First-principles data

According to LDA, Ir2S3 in Pbcn has a cell parameter a of 8.380 Å, a lattice parameter b of 5.964 Å and a c-axis length of 6.085 Å.

At the r2SCAN+rVV10 level, CrF$_3$ in R-3c, No. 167 shows a cell parameter a of 4.853 Å and a c-axis length of 13.271 Å. In experiments on CrF3 (R-3c), a = 4.986, c = 13.214 Å (time-of-flight neutron powder diffraction).

At the r2SCAN+D4 level, EuIrGe$_3$ in I4mm, No. 107 shows a cell parameter a of 4.409 Å and a c-axis length of 10.023 Å. When it is measured, a = 4.43, c = 10.041 Å (tetragonal BaNiSn3-type, powder XRD).

At the LDA level, chalcopyrite AgAlS$_2$ shows a cell parameter a of 5.553 Å and a c-axis length of 10.409 Å. Measurements on it find a = 5.707, c = 10.28 Å (chalcopyrite, 298 K).